{"compound": "CaTa2O6 (calcium tantalum oxide)", "space_group": "P42/mnm", "method": "DFT-PBEsol", "ρ_calc [g cm⁻³]": 7.347, "⟨dNN⟩ [Å]": 2.017, "lattice parameter along the a axis [Å]": 4.858, "lattice constant c [Å]": 9.537, "average nearest-neighbor distance at the 6-coordinate Ca site [Å]": 2.297}
{"compound": "CaIn2Si2", "space_group": "P4mm", "method": "PBE+D3", "volume [Å^3/atom]": 27.5}
{"compound": "WGe2 (tungsten germanide)", "space_group": "I4/mmm", "method": "DFT (LDA)", "volume [Å^3/atom]": 14.6}
{"compound": "ordered Ge0.875Si0.125", "space_group": "Cmm2", "system": "+1% biaxial strain in the (001) plane", "method": "PET-OMat-S (machine-learned potential)", "energy relative to the unstrained structure [meV/atom]": 1.977, "half-trace of the in-plane stress tensor (compression negative) [GPa]": 1.329}
{"compound": "scheelite-type KO4I", "method": "DFT-r2SCAN", "calculated electronic band gap [eV]": 2.61}
{"compound": "ordered K0.5Li0.5Te", "space_group": "P63/mmc", "method": "DFT-PBE", "lowest zone-center optical phonon frequency (negative if imaginary) [1/cm]": -40.78}
{"compound": "Al3NPAs", "space_group": "P3m1", "system": "+2% biaxial strain in the (0001) plane, other dimensions held", "method": "DFT-PBEsol", "remark": "without LO-TO splitting", "highest Γ-point phonon frequency [1/cm]": 653}
{"compound": "HfO2 (hafnium oxide)", "space_group": "Pca21", "system": "+4.5% shear strain between [100] and [010]", "method": "DFT-PBEsol", "remark": "doubtful", "direction-averaged hole mass mh (harmonic mean) [m_e]": 1.650}
{"compound": "Y2OSe2", "system": "ultrathin sheet", "method": "PET-MAD-S 1.6+D3(BJ) (machine-learned potential)", "average two-dimensional elastic modulus E2D [N/m]": 189.8}
{"compound": "NbPCl", "space_group": "P3m1", "method": "TPSS", "DOS near EF (about ±0.2 eV) [states/eV per atom]": 0.737, "⟨vF⟩ [10⁵ m/s]": 3.283}
{"compound": "Li2CuSb (lithium copper antimonide)", "space_group": "F-43m", "system": "+2% biaxial strain in the (001) plane, other dimensions held", "method": "WC", "calculated direct band gap [eV]": 0.761}
{"compound": "ordered LaGa0.5Al0.5O3", "space_group": "P4/mmm", "system": "at 7.5 GPa", "method": "PET-MAD-S 1.6 (machine-learned potential)", "volume [Å^3/atom]": 10.8}
{"compound": "CsBa2PI2", "space_group": "P-6m2", "system": "+2.25% shear strain between [0001] and [11-20]", "method": "B3LYP", "calculated electronic band gap [eV]": 2.16}
{"compound": "HfGeSi2O8", "space_group": "Pmmm", "method": "DFT-r2SCAN", "electron effective mass m* [m_e]": 0.50}
{"compound": "AuCuSb2 (gold copper antimonide)", "space_group": "P-3m1", "method": "PET-OMat-S (machine-learned potential)", "bulk modulus B0 [GPa]": 77}
{"compound": "Al2Se3", "space_group": "R3", "system": "+2.25% biaxial strain in the (0001) plane", "method": "DFT-r2SCAN", "lattice parameter along the a axis [Å]": 6.855, "lattice constant c [Å]": 19.07, "ρ_calc [g cm⁻³]": 3.734, "⟨dNN⟩ [Å]": 2.359, "shortest Se–X distance (X in the first shell) [Å]": 2.284, "maximum first-shell bond length around selenium [Å]": 2.701, "lab value": "unstrained Al2Se3 (α): density = 3.91 g/cm³"}
{"compound": "ordered SnZr0.5Ti0.5O3", "space_group": "P4/mmm", "method": "DFT-PBE", "volume [Å^3/atom]": 13.5}
{"compound": "ZnTe (zinc telluride)", "method": "DFT-PBEsol", "ρ_calc [g cm⁻³]": 5.747, "⟨dNN⟩ [Å]": 2.626, "lattice parameter along the a axis [Å]": 6.064, "average nearest-neighbor distance at the 4-coordinate Te site [Å]": 2.626, "lab value": "density = 5.7 g/cm³ (zincblende), a = 6.102 Å (zincblende)"}
{"compound": "YAl3O6 (yttrium aluminum oxide)", "space_group": "R-3", "method": "DFT-PBEsol", "electron effective mass m* [m_e]": 0.56}
{"compound": "1T-NbSe2", "method": "PBE+D3(BJ)", "volume [Å^3/atom]": 20.7, "lab value": "NbSe2 (P-6m2): volume = 21.56 Å³/atom (diffraction)"}
{"compound": "Pd3Al7", "space_group": "Im-3m", "method": "MACE-MPA-0 (machine-learned potential)", "remark": "without LO-TO splitting", "highest Γ-point phonon frequency [1/cm]": 347}
{"compound": "Li3CuB4C4", "space_group": "P2/m", "system": "-1.5% uniaxial strain along [001]", "method": "DFT-PBE", "maximum first-shell bond length around boron [Å]": 1.600, "mean ε_trans [%]": 0.247}
{"compound": "BiSmCuO4 (bismuth samarium copper oxide)", "space_group": "I4mm", "method": "MACE-MPA-0 (machine-learned potential)", "formation enthalpy [eV atom⁻¹]": -1.97}
{"compound": "Sn2HgSeTe2", "space_group": "P-3m1", "method": "DFT-PBE", "volume [Å^3/atom]": 29.8}
{"compound": "Ca3CdO4 (calcium cadmium oxide)", "space_group": "Cmmm", "system": "-0.5% uniaxial strain along [100]", "method": "PET-OMAD-S (machine-learned potential)", "remark": "without LO-TO splitting", "highest Γ-point phonon frequency [1/cm]": 458}
{"compound": "cubic SrTiO3", "system": "+0.5% uniaxial strain along [111]", "method": "SCAN", "calculated direct band gap [eV]": 2.740, "lab value": "unstrained SrTiO3 (Pm-3m): smallest direct gap = 3.74 eV (photoelectrolysis quantum efficiency)"}
{"compound": "InTe (indium telluride)", "space_group": "P63/mmc", "method": "DFT (LDA)", "volume [Å^3/atom]": 34.2, "lab value": "InTe (Fm-3m): volume = 29.22 Å³/atom (diffraction)"}
{"compound": "CoNiSi4 (cobalt nickel silicide)", "space_group": "R-3m", "system": "-2.4% uniaxial strain along [0001]", "method": "DFT-PBE", "volume [Å^3/atom]": 12.9}
{"compound": "NbGa3", "space_group": "I4/mmm", "method": "DFT-PBE", "remark": "without LO-TO splitting", "highest Γ-point phonon frequency [1/cm]": 240}
{"compound": "AuBiO2 (gold bismuth oxide)", "space_group": "P4mm", "method": "vdW-DF2", "density of states at the Fermi energy [states/eV per atom]": 0.133}
{"compound": "EuZnSiSe4", "space_group": "Ama2", "system": "-1% biaxial strain in the (010) plane", "method": "DFT (LDA)", "maximum first-shell bond length around silicon [Å]": 2.313, "relative change in the (010) interplanar spacing [%]": 0.554}
{"compound": "AuBiCl4 (gold bismuth chloride)", "space_group": "C2/m", "method": "PET-OMat-S+D3(BJ) (machine-learned potential)", "volume [Å^3/atom]": 29.2}